Calculated properties

| Formula | Symmetry | System | measured | Theory | Remark | Result |
|---|---|---|---|---|---|---|
| Ga2AsSb | P3m1 | +3% biaxial strain in the (0001) plane | - | PBE | - | unit-cell parameter a 4.350 angstrom; unit cell dimension c 6.888 angstrom; ρ 4.945 g/cm^3; average nearest-neighbor distance ⟨dNN⟩ 2.580 angstrom; minimum distance from Ga to its nearest neighbors 2.511 angstrom; first-shell Ga bond distance (max.) 2.705 angstrom |
| WReTe₄ | P6̄m2, No. 187 | - | - | rev-vdW-DF2 | - | unit-cell parameter a 3.600 angstrom; unit cell dimension c 13.74 angstrom; ρ 9.483 g/cm^3; average nearest-neighbor distance ⟨dNN⟩ 2.720 angstrom |
| Ti₂PdNiSi₄ | Pm, No. 6 | - | - | PBEsol | - | unit-cell parameter a 5.114 angstrom; length of lattice vector b 3.693 angstrom; unit cell dimension c 5.983 angstrom; ρ 5.485 g/cm^3; average nearest-neighbor distance ⟨dNN⟩ 2.396 angstrom; conventional unit cell angle β 91.49 ° |
| In₃AlSb₃As | Pmmm, No. 47 | +1.6% uniaxial strain along [100] | - | PBE | - | unit-cell parameter a 4.114 angstrom; length of lattice vector b 5.894 angstrom; unit cell dimension c 8.755 angstrom; ρ 6.349 g/cm^3; average nearest-neighbor distance ⟨dNN⟩ 2.878 angstrom; minimum distance from Al to its nearest neighbors 2.851 angstrom |
| rocksalt strontium monoselenide | - | at 1 GPa | SrSe (Fm-3m) at ambient pressure: density = 4.54 g/cm³; SrSe (cF8, Fm-3m) at ambient pressure: a = 6.23 Å | r2SCAN | - | unit-cell parameter a 6.233 angstrom; ρ 4.569 g/cm^3; average nearest-neighbor distance ⟨dNN⟩ 3.117 angstrom; minimum distance from Se to its nearest neighbors 3.117 angstrom; first-shell Se bond distance (max.) 3.117 angstrom; volume strain εV -2.100 % |
| CuP2BiSe6 | P-31c | -0.75% uniaxial strain along [11-20] | unstrained CuP2BiSe6 (P-31c): a = 6.541, c = 13.263 Å (293 K, diffraction) | PBE+D3(BJ) | - | unit-cell parameter a 6.527 angstrom; unit cell dimension c 12.95 angstrom; ρ 5.651 g/cm^3; average nearest-neighbor distance ⟨dNN⟩ 2.329 angstrom; minimum distance from P to its nearest neighbors 2.212 angstrom; first-shell P bond distance (max.) 2.270 angstrom |
| Al₄Hf₃C₆ | R3̄m, No. 166 | +0.75% biaxial strain in the (0001) plane | - | PBEsol | - | unit-cell parameter a 3.326 angstrom; unit cell dimension c 48.50 angstrom; ρ 7.671 g/cm^3; average nearest-neighbor distance ⟨dNN⟩ 2.117 angstrom; minimum distance from Al to its nearest neighbors 1.940 angstrom; first-shell Al bond distance (max.) 2.174 angstrom |
| EuCuP2 | Pnma | - | - | PBE+U | - | unit-cell parameter a 20.99 angstrom; length of lattice vector b 3.752 angstrom; unit cell dimension c 3.929 angstrom |
| Ru₄GeSi₃ | R3, No. 146 | -1% biaxial strain in the (0001) plane | - | PBEsol | - | unit-cell parameter a 6.590 angstrom; unit cell dimension c 8.308 angstrom; ρ 8.946 g/cm^3; average nearest-neighbor distance ⟨dNN⟩ 2.387 angstrom; minimum distance from Si to its nearest neighbors 2.375 angstrom; first-shell Si bond distance (max.) 2.981 angstrom |
| Sn3SiO8 | Immm | - | - | PBEsol | - | unit-cell parameter a 6.168 angstrom; length of lattice vector b 6.557 angstrom; unit cell dimension c 6.574 angstrom; ρ 6.398 g/cm^3; average nearest-neighbor distance ⟨dNN⟩ 1.905 angstrom; minimum distance from O to its nearest neighbors 1.808 angstrom |
| SnSO₅ | Pnma, No. 62 | - | - | PBE | - | unit-cell parameter a 11.70 angstrom; length of lattice vector b 5.434 angstrom; unit cell dimension c 6.869 angstrom; ρ 3.510 g/cm^3; average nearest-neighbor distance ⟨dNN⟩ 1.603 angstrom |
| NbVO₄ | Cmmm, No. 65 | - | - | PBEsol | not the ground state | unit-cell parameter a 6.551 angstrom; length of lattice vector b 6.636 angstrom; unit cell dimension c 2.965 angstrom; ρ 5.356 g/cm^3; average nearest-neighbor distance ⟨dNN⟩ 1.967 angstrom; minimum distance from O to its nearest neighbors 1.959 angstrom |
| Fe₂Zn₂OF₆ | Fd3̄m, No. 227 | - | - | PBE+U | - | unit-cell parameter a 10.18 angstrom |
| Ba3Mn2O8 | R-3m | - | a = 5.711, c = 21.444 Å (295 K, diffraction), density = 5.25 g/cm³ | PBEsol | - | unit-cell parameter a 5.658 angstrom; unit cell dimension c 21.25 angstrom; ρ 5.495 g/cm^3; average nearest-neighbor distance ⟨dNN⟩ 1.906 angstrom; minimum distance from Mn to its nearest neighbors 1.676 angstrom; first-shell Mn bond distance (max.) 1.698 angstrom |
| Ni₂Hg₃Ge | Fd3̄m, No. 227 | - | - | PBE | - | unit-cell parameter a 11.77 angstrom |
| Mn2PAs | Pmc21 | +1.5% biaxial strain in the (001) plane | - | PBE | - | unit-cell parameter a 3.354 angstrom; length of lattice vector b 6.049 angstrom; unit cell dimension c 5.279 angstrom; ρ 6.691 g/cm^3; average nearest-neighbor distance ⟨dNN⟩ 2.309 angstrom; minimum distance from As to its nearest neighbors 2.361 angstrom |
| HfTiNb₂N₄ | P2/m, No. 10 | +2% uniaxial strain along [010] | - | PBEsol | - | unit-cell parameter a 5.306 angstrom; length of lattice vector b 3.148 angstrom; unit cell dimension c 5.355 angstrom; ρ 9.239 g/cm^3; average nearest-neighbor distance ⟨dNN⟩ 2.163 angstrom; minimum distance from Nb to its nearest neighbors 2.185 angstrom |
| La₂PbS₄ | I4̄2d, No. 122 | +1.5% uniaxial strain along [110] | - | PBE | - | unit-cell parameter a 8.859 angstrom; unit cell dimension c 8.761 angstrom; ρ 5.926 g/cm^3; average nearest-neighbor distance ⟨dNN⟩ 2.918 angstrom; minimum distance from Pb to its nearest neighbors 2.999 angstrom; first-shell Pb bond distance (max.) 3.215 angstrom |
| Li₂AgVO₄ | Pmn2₁, No. 31 | - | - | PBE+U | - | unit-cell parameter a 6.815 angstrom; length of lattice vector b 5.494 angstrom; unit cell dimension c 5.326 angstrom |
| FeCo₂CSn | P4/mmm, No. 123 | +0.75% biaxial strain in the (001) plane | - | PBE | - | unit-cell parameter a 3.868 angstrom; unit cell dimension c 3.873 angstrom; ρ 8.722 g/cm^3; average nearest-neighbor distance ⟨dNN⟩ 2.095 angstrom; minimum distance from Fe to its nearest neighbors 1.937 angstrom; first-shell Fe bond distance (max.) 1.937 angstrom |
| V₂InSbO₆ | P1, No. 1 | - | - | PBE+U | - | unit-cell parameter a 5.431 angstrom; length of lattice vector b 5.435 angstrom; unit cell dimension c 5.733 angstrom |
| Nb4AsP3 | C2 | - | - | PBE | - | unit-cell parameter a 4.775 angstrom; length of lattice vector b 11.50 angstrom; unit cell dimension c 4.775 angstrom; ρ 6.832 g/cm^3; average nearest-neighbor distance ⟨dNN⟩ 2.547 angstrom |
| Zr₃Ni₃C | Fd3̄m, No. 227 | - | - | PBE | - | unit-cell parameter a 11.80 angstrom |
| Ca₂GeCrO₅ | Cm, No. 8 | - | - | PBE+U | - | unit-cell parameter a 12.72 angstrom; length of lattice vector b 7.113 angstrom; unit cell dimension c 9.197 angstrom; conventional unit cell angle β 114.9 ° |
| NbVN₂ | Imm2, No. 44 | - | - | PBEsol | - | unit-cell parameter a 2.844 angstrom; length of lattice vector b 5.488 angstrom; unit cell dimension c 4.902 angstrom; ρ 7.459 g/cm^3; average nearest-neighbor distance ⟨dNN⟩ 2.115 angstrom |
| TiNbCSi | R3m, No. 160 | at 2.5 GPa | - | PBE | - | unit-cell parameter a 3.067 angstrom; unit cell dimension c 19.86 angstrom; ρ 5.571 g/cm^3; average nearest-neighbor distance ⟨dNN⟩ 2.280 angstrom; minimum distance from Nb to its nearest neighbors 2.184 angstrom; first-shell Nb bond distance (max.) 2.184 angstrom |
| In3AuSn | Cm | -1% uniaxial strain along [010] | - | PBE | - | unit-cell parameter a 6.687 angstrom; length of lattice vector b 3.679 angstrom; unit cell dimension c 10.99 angstrom; ρ 8.320 g/cm^3; average nearest-neighbor distance ⟨dNN⟩ 2.970 angstrom; minimum distance from In to its nearest neighbors 2.841 angstrom |
| BaSrHf2O6 | P4/mmm | -1% uniaxial strain along [010] | - | PBE | - | unit-cell parameter a 4.156 angstrom; unit cell dimension c 8.352 angstrom; ρ 7.803 g/cm^3; average nearest-neighbor distance ⟨dNN⟩ 2.243 angstrom; minimum distance from Hf to its nearest neighbors 2.058 angstrom; first-shell Hf bond distance (max.) 2.118 angstrom |
| ZrPtGe | F4̄3m, No. 216 | - | - | PBEsol | - | unit-cell parameter a 6.133 angstrom; ρ 10.33 g/cm^3; average nearest-neighbor distance ⟨dNN⟩ 2.656 angstrom; minimum distance from Zr to its nearest neighbors 2.656 angstrom; first-shell Zr bond distance (max.) 2.656 angstrom |
| Re₆Co₂PbO₁₈ | R3̄m, No. 166 | - | - | PBE+U | - | unit-cell parameter a 10.63 angstrom; unit cell dimension c 11.34 angstrom |
| hexagonal GeSb4Te7 | P-3m1 | -2% biaxial strain in the (0001) plane | unstrained GeSb4Te7 (hexagonal, P-3m1): a = 4.21, c = 23.65 Å; unstrained GeSb4Te7 (trigonal, P-3m1): density = 6.503 g/cm³ (calculated from lattice parameters) | rev-vdW-DF2 | - | unit-cell parameter a 4.224 angstrom; unit cell dimension c 24.12 angstrom; ρ 6.472 g/cm^3; average nearest-neighbor distance ⟨dNN⟩ 3.012 angstrom; minimum distance from Sb to its nearest neighbors 3.004 angstrom; first-shell Sb bond distance (max.) 3.179 angstrom |
| Gd₂Ir₂RhAl₉ | Cmcm, No. 63 | - | - | PBE+U | - | unit-cell parameter a 13.07 angstrom; length of lattice vector b 7.630 angstrom; unit cell dimension c 9.529 angstrom |